First-principles data

MgZrS2 (space group P4/mmm) / r2SCAN, from the optical spectrum / plasma frequency ωp of the free electrons 5.05 eV
orthorhombic Mn3As2 (space group Amm2, #38) / r2SCAN / maximum local magnetic moment 4.00 μB / saturation magnetization 0.00 T / absolute value of the spin polarization at EF 0.0 % / lowest energy among non-FM spin configurations, referenced to FM -171 meV per magnetic atom; vs measured: Mn3As2 (C2/m): ordered moment = 4.48 μB (for Mn, give or take 0.13, the largest of four Mn sites, at 3 K, by neutron diffraction, on a powder), saturation moment per atom = 0.1938 μB (magnetometry)
tetragonal AgNbMoO6 (space group P-421m, #113) / PBE0 / calculated Eg (direct) 4.27 eV / density 5.66 g cm⁻³
orthorhombic Y3Co6Sn5 (space group Immm, #71) / r2SCAN / magnetic moment per atom 0.0 μB/atom
wurtzite MgTe (space group P63mc, #186) / r2SCAN+rVV10 / conduction-band effective mass 0.20 mₑ
rhombohedral CoSc(BO3)2 (space group R-3, #148) / r2SCAN+rVV10 / calculated bandgap 1.9 eV
orthorhombic Nd3Cu4Sn4 (space group Immm, #71) / r2SCAN (remark: 4f levels left out) / calculated bandgap 0.0 eV
cubic HfS2 (space group Fd-3m, #227) / r2SCAN with spin-orbit coupling / spin-orbit split-off energy ΔSO (r2SCAN) 0.169 eV / spin splitting at the top of the valence band with the r2SCAN meta-GGA 0.000 meV / αR (VBM, r2SCAN) 0.00 eV Å / r²SCAN spin-splitting energy ΔE at the CBM 0.000 meV / r2SCAN Rashba coefficient αR at the CBM 0.00 eV Å
Zr2HS3Br3 (space group Cm) / r2SCAN+rVV10 / V/N 25 Å^3/atom
tetragonal Ta5NiH4 (space group P-4m2, #115), element: H / a learned potential, harmonic, on a structure that the potential relaxed and DFT didn't / MLIP-predicted lowest ω_opt(Γ) (< 0 if imaginary) 61 cm-1 / maximum phonon frequency at Γ from a machine-learned interatomic potential (no NAC) 1549 cm-1 / lowest phonon frequency at cell-doubling wavevectors from a machine-learning potential (negative if imaginary) 25 cm-1 / frequency of the most unstable phonon mode with a machine-learned interatomic potential (negative, or 0 if all modes are stable) 0 cm-1 / maximum phonon frequency (machine-learning potential) 1573 cm-1 / average phonon frequency from a machine-learning interatomic potential 623 cm-1
cubic AgZn2 (space group Fd-3m, #227) / PBEsol, Reuss's bound at 300 K / PBEsol-calculated K_Reuss at 300 K 97 GPa
orthorhombic HgScO2F (space group Pmmm, #47) / HSE06 / ε∞ 3.25 / lowest zone-center optical phonon frequency 100 cm-1 / highest Γ-point phonon frequency including LO–TO splitting 814 cm-1
orthorhombic RbGeF3 (space group Amm2, #38) / r2SCAN / magnetic moment per atom 0.0 μB/atom
orthorhombic LiCa2LuSe4 (space group Cmmm, #65) / HSE06 / calculated Eg (direct) 2.78 eV
tetragonal KAlBr4 (space group I41/a, #88) / HSE06 / calculated bandgap 5.2 eV
cubic Li3Tl (space group Fm-3m, #225) / r2SCAN / density 5.11 g cm⁻³ / energy above the convex hull of competing phases -6 meV atom⁻¹ / energy of cohesion 1.96 eV per atom / density of states at the Fermi energy 0.36 per eV per atom
triclinic PbPtF8 (space group P-1, #2) / r2SCAN+rVV10 / V/N 13 Å^3/atom
RbZr2F9 (space group Pnma) / r2SCAN / density 4.90 g cm⁻³ / energy above the convex hull of competing phases 52 meV atom⁻¹ / energy of cohesion 5.54 eV per atom
tetragonal LaSnO2Cl (space group I4mm, #107) / r2SCAN / density 5.52 g cm⁻³ / energy above the convex hull of competing phases 78 meV atom⁻¹ / energy of cohesion 5.42 eV per atom
Li3Be2I7 (space group C2) / r2SCAN / calculated Eg (direct) 4.56 eV / bandgap calculated with spin–orbit coupling (SOC) 4.17 eV
trigonal Pb2(BO3)F (space group P321, #150) / r2SCAN+rVV10 / magnetic moment per atom 0.0 μB/atom
LuBi2O4Br (space group P4/mmm) / r2SCAN+rVV10 / total (electronic + ionic) dielectric constant 21
orthorhombic RbSn2BrF4 (space group Fmm2, #42) / r2SCAN+rVV10 / magnetic moment per atom 0.0 μB/atom
Tl5O2 (space group P-3m1) / r2SCAN, for the best-conducting or the mean polarisation / lowest plasmon resonance energy (max-conductivity or avg. polarization) 10.69 eV
tetragonal Ca4Cd3H (space group I-4m2, #119) / r2SCAN / E_form -0.4 eV per atom
orthorhombic In3AsSe3 (space group Amm2, #38) / r2SCANh / calculated bandgap 1.0 eV
trigonal SnS2 (space group P-31c, #163) / r2SCAN+rVV10 / E_form -0.5 eV per atom; vs measured: SnS2 (P-3m1): formation enthalpy = -167 kJ/mol (298 K)
orthorhombic BaY2ZnO5 (space group Pnma, #62) / r2SCAN / E_form -3.2 eV per atom
tetragonal MoBeB (space group I41md, #109) / r2SCAN / calculated bandgap 0.0 eV
orthorhombic SrTlAs (space group Pnma, #62) / r2SCAN+rVV10 / E_form -0.8 eV per atom
LaAu (space group Pnma) / r2SCAN / density 10.10 g cm⁻³ / energy of cohesion 4.57 eV per atom / density of states at the Fermi energy 0.72 per eV per atom
LiBiMgO4 (space group Imma), temperature: 300 / Boltzmann equation in r2SCAN / r2SCAN BTE lattice thermal conductivity at 300 K, averaged over x, y and z 9.16 W/(m K)